DFT results

optB86b-vdW predicts that a neutral S vacancy (site 3 of 4) in CdZn3S4 (Cm) (32-atom cell, from the pure elements) (remark: doubtful: it includes the strain energy of another functional's geometry) has an E_f of 4.0 eV.
BEEF-vdW gives a zirconium atom occupying a lanthanum lattice site (Zr_La) in LaRuAsO (P4/nmm) (25% Zr-doped) a DOS within ~0.4 eV of E_F of 0.266 states/eV per atom.
r²SCAN predicts that VCr2Mn3 (P4/mmm) has an a-axis length of 2.814 angstrom and a c lattice constant of 8.440 angstrom.
GGA-PBEsol gives a neutral Hf vacancy (next to 4 C and 2 N) in HfZrCN (I-4m2) (32-atom cell, from the pure elements) an E_f of 6.7 eV.
r²SCAN predicts that a tungsten atom occupying a niobium lattice site (W_Nb) in half-Heusler NbCoGe (1 out of 8) (remark: doubtful: the moment doesn't fit the electron count, so bands are partly filled on this k-mesh) has a total magnetic moment per cell of 0.556 μB and a largest local spin magnetic moment μ_spin of 0.079 μB.
SG4 gives the (101) surface of BeCu2I4 (I-42m) (21.0 Å film) an E_vac − E_VBM of 5.2 eV.
r²SCAN gives the (11-20) facet of Na2Nb2Se3S (P3m1) (5.2 Å thick) an electron affinity χ of 4.0 eV.
r²SCAN gives the (100) surface of Ba3Ge4 (Immm) (10.6 Å film) a mean nearest-neighbour (NN) spacing of 2.905 angstrom, a slab thickness d between the centres of the outermost atoms of 9.135 angstrom and a minimum interatomic distance of 2.441 angstrom.
r²SCAN gives orthorhombic NaBF4 a volume of 11 Å^3/atom. Measurements on it find a volume of 12.11 Å³/atom (diffraction).
r²SCAN gives a gold atom occupying a zinc lattice site (Au_Zn) in Mg3Cu2Zn2P4 (P-3m1) (1 out of 8) a substitution energy E_sub of 0.6 eV.
GGA-PBEsol gives neutral antisite lead on the tellurium sublattice (Pb_Te) (site 4 of 4) in Pb6SSeTe4 (P1) (36-atom supercell, referenced to the pure elements) (remark: doubtful) an E_f of 1.9 eV.
HSE06 predicts that Mn substituting for Co in NbIrCo4 (F-43m) (1 in 16) (remark: doubtful: the run may have ended in a false, metastable or unconverged electronic or spin state) has a DOS within ~0.4 eV of E_F of 0.198 states/eV per atom and a spin polarization near E_F of -25.22 %.
rVV10 gives CaMgAg4Au (I-4m2) a calculated E_gap of 0.0 eV.
r²SCAN gives neutral hydrogen in an interstitial position (H_i) in Zn2CdTe3 (Cmc21) (36-atom supercell, referenced to the pure elements) an E_f of 2.0 eV.
mBEEF gives a neutral vacant gallium site (Va_Ga) (site 4 of 4) in Ga3As2Sb (R3) (24-atom supercell, referenced to the pure elements) (remark: doubtful: it includes the strain energy of another functional's geometry) an E_f of 3.2 eV.
PBE0 gives neutral oxygen in an interstitial position (O_i) in SnSi7Ge8 (P3m1) (supercell of 32 atoms) a calculated largest spacing between adjacent energy levels near the Fermi level of 1.426 eV and a calculated ε(lowest unoccupied) − ε(highest occupied) of 1.426 eV.
GGA-PBEsol gives neutral antisite zinc on the magnesium sublattice (Zn_Mg) (site 1 of 2) in Mg4LaZn8 (C2/m) (26-atom supercell, referenced to the pure elements) an E_f of 0.1 eV.
r²SCAN gives the (11-20) surface of RuNi (P3m1) (7.9 Å film) a mean nearest-neighbour (NN) spacing of 2.433 angstrom, a slab thickness d between the centres of the outermost atoms of 6.565 angstrom and a minimum interatomic distance of 2.371 angstrom.
GGA-PBEsol predicts that TiNbWO8 (Amm2) has a DOS within ~0.4 eV of E_F of 0.468 states/eV per atom, a spin polarization near E_F of -36.08 % and a largest local spin magnetic moment μ_spin of 0.274 μB.
DD-r²SCANH predicts that a selenium atom occupying a sulfur lattice site (Se_S) in BaCuAsS4 (I-4) (25% Se-doped) has a calculated largest spacing between adjacent energy levels near the Fermi level of 2.166 eV and a calculated ε(lowest unoccupied) − ε(highest occupied) of 2.166 eV.
GGA-PBEsol gives the (100) facet of CaCo2Sn2 (I4/mmm) (4.2 Å thick) a magnetic moment per atom of 0.3 μB per atom.
HSE06 predicts that Cs2MgSn (Cmcm) has a Hill shear modulus of 5.13 GPa, a VRH Young's modulus of 13.40 GPa, an isotropic Poisson ratio (VRH) of 0.307, a longitudinal sound velocity v_l (polycrystalline) of 2.290 km/s, a transverse sound velocity v_t of the polycrystalline aggregate of 1.209 km/s and a Debye temperature Θ_D from the average sound velocity of 110.4 K.
rVV10 predicts that a 2D form of MoTe2 (P63mc) (thickness 1 layer) has an electron affinity χ of 4.0 eV. As measured, MoTe2 (P63/mmc) has an electron affinity of 4.14 eV (film, 5.6 nm, UPS valence edge combined with the Tauc gap).
r²SCAN predicts that the (100) facet of HfTi2C (Cmmm) (11.4 Å thick) has a γ_surf of 2.0 J/m².
HSE06+D3(BJ) predicts that Bi2STeCl2 (P3m1) has a calculated largest spacing between adjacent energy levels near the Fermi level of 1.591 eV and a calculated ε(lowest unoccupied) − ε(highest occupied) of 1.591 eV.
HSEsol+SOC gives MgLa2Co2 (P4/mbm) a DOS within ~0.2 eV of E_F of 0.670 states/eV per atom.
r²SCAN gives the (110) facet of AuBi (Fm-3m) (10.3 Å thick) a WF of 4.5 eV.
GGA-PBEsol gives Fe3Co2Ga (C2/m) a DOS within ~0.4 eV of E_F of 0.859 states/eV per atom, a spin polarization near E_F of -37.72 % and a largest local spin magnetic moment μ_spin of 2.431 μB.
MS-B86bl predicts that the (001) facet of La2GaN3 (C2/c) (5.9 Å thick) has an E_vac − E_VBM of 3.6 eV.
GGA-PBEsol predicts that an arsenic atom occupying a bismuth lattice site (As_Bi) in BiInS3 (Pnma) (1 out of 8) has a substitution energy E_sub of 0.7 eV.
revTPSS predicts that HfV8W3 (P3m1) has a DOS within ~0.4 eV of E_F of 0.719 states/eV per atom.
MS-PBEl predicts that Sr3Mg3Sn2O (P1) (remark: doubtful: it includes the strain energy of another functional's geometry) has a heat of formation of -0.8 eV per atom.